{"formula": "CuNiSr2Sb2", "sg": "P-6m2, hexagonal", "case": "(0001)-plane biaxial strain: +2.4%", "xc": "LDA", "average volume per atom [A^3/atom]": 24.6}
{"formula": "TeO2", "sg": "Fdd2, orthorhombic", "case": "(001)-plane biaxial strain: +3%", "xc": "PET-MAD-S 1.6 (machine-learned potential)", "average volume per atom [A^3/atom]": 16.4, "experimental value": "unstrained TeO2 (P41212): volume 14.70 Å³/atom (diffraction)"}